First-principles data

Experiment gives CuGaO2 (R-3m) a volume of 11.32 Å³/atom (diffraction). GGA-PBEsol predicts that CuGaO2 in R3m has a mean atomic volume of 11.9 A^3/atom.